Calculated properties

compound	symmetry	system	method	remark	result	measured
GaIn6Se3Te4	Cm, No. 8	Se_Te[0] center (site 2 of 4), 42 atoms/cell	r2SCAN	-	average outward displacement of the defect's nearest neighbors -0.090 Å; largest atomic shift in the host crystal 0.116 Å	-
MgO3Zn2	P-3m1, No. 164	(11-20) facet, 7.5 Å slab	OFR2	-	electron affinity χ 4.26 eV	-
Ag2GeSiSr	I4mm, No. 107	As_Si center, 1 of 5 replaced	HSE06	-	density of electronic states g(E) within roughly 0.4 eV on either side of the Fermi level 0.250 states/eV per atom	-
Mn3Rh2Pt	P-3m1	(10-10) surface, 11.1 Å film	HSE06	doubtful: it includes the strain energy of another functional's geometry	surface formation energy 2.02 J/m^2	-
SnTaTi2	P42/mmc, No. 131	Ti_Ta[0] center, 32-atom simulation cell, with respect to the elemental phases	PBEsol	-	formation energy -0.53 eV	-
Ga2SSe2	Cm, No. 8	H_i[0] center, 30 atoms/cell	HSE06	-	calculated largest energy gap near the Fermi level 1.468 eV; calculated gap between the highest occupied and lowest unoccupied levels 0.000 eV	-
CaN6Y3Zr2	C2/m, No. 12	-	r2SCAN	-	density of electronic states g(E) within roughly 0.4 eV on either side of the Fermi level 0.141 states/eV per atom	-
UO3	P212121	(100) surface, 5.2 Å film	HSE06	-	calculated band-gap energy 4.05 eV	bulk UO3 (phase not stated): band gap 2.3 eV
Cu5GePt2	Pbam, No. 55	(100) facet, 10.5 Å slab	PBEsol	-	surface formation energy 1.84 J/m^2	-
CdSTe2Zn2	I-4m2, No. 119	(100) facet, 8.4 Å slab	r2SCAN	-	electron affinity χ 3.79 eV	-
Al4Ir2Mn	R-3m, No. 166	-	optB88-vdW	-	calculated band-gap energy 0.00 eV	-
Ca6MoWO12	R-3	-	DD-RSH-CAM	-	calculated band-gap energy 5.59 eV	-
Hf2InRh2	P4/mbm, No. 127	(100) facet, 7.5 Å slab	r2SCAN	-	surface formation energy 1.87 J/m^2	-
K2Te2Zn	C2/c, No. 15	Te_Zn[0] center, 30 atoms/cell	HSE06	-	calculated largest energy gap near the Fermi level 1.653 eV; calculated gap between the highest occupied and lowest unoccupied levels 1.653 eV	undoped K2Te2Zn (Ibam): band gap 3.0 eV (powder, optical)
C3TaVW	P3m1, No. 156	Cr_V center, 1 of 4 replaced	HSE06	doubtful: the cells may be in different spin or electronic states, so their differences needn't come from the stated change	substitution energy E_sub 0.74 eV	-
CsRbTlSb	Imm2	(100) surface, 9.2 Å film	MS-B86bl	-	electron affinity χ 1.42 eV	-
FePt2	-	thin film exposing the (10-10) face, ≈13 Å thick, Fe → Cr substitution at the outermost Fe sites	r2SCAN	-	density of electronic states g(E) within roughly 0.2 eV on either side of the Fermi level 0.820 states/eV per atom; electron spin polarization in an energy window around E_F -4.64 %; max. atomic spin moment m_s 3.554 μ_B	-
Ti6Ir7Al16	Fm-3m	Cd substituting for Al (13-fold site), 1 in 16	r2SCAN+D3(BJ)-ATM+SOC	-	substitution energy E_sub 1.93 eV	-
cubic Cu3N	-	Cd_Cu center, 1 of 24 replaced	optB86b-vdW	doubtful: it includes the strain energy of another functional's geometry	substitution energy E_sub 0.33 eV	-
ThSi2-type YSi2	I41/amd	(110) surface, 13.8 Å film	PET-OMAD-S (machine-learned potential)	-	surface formation energy 0.87 J/m^2	-
Al2CoNi2	I4/mmm, No. 139	-	LDA	doubtful	density of electronic states g(E) within roughly 0.2 eV on either side of the Fermi level 0.494 states/eV per atom	-
HgZn3Se2Te2	R3m	In substituting for Zn (site 2 of 3), 1 in 12	MACE-MPA-0 (machine-learned potential)	doubtful	substitution energy E_sub 0.46 eV	-
Cu2GeTe3	Imm2, No. 44	-	r2SCAN+D3(BJ)-ATM+SOC	-	density of electronic states g(E) within roughly 0.4 eV on either side of the Fermi level 0.190 states/eV per atom	-
WNi3Zn2	P4/mmm	-	HSE12s	-	density of electronic states g(E) within roughly 0.2 eV on either side of the Fermi level 0.391 states/eV per atom	-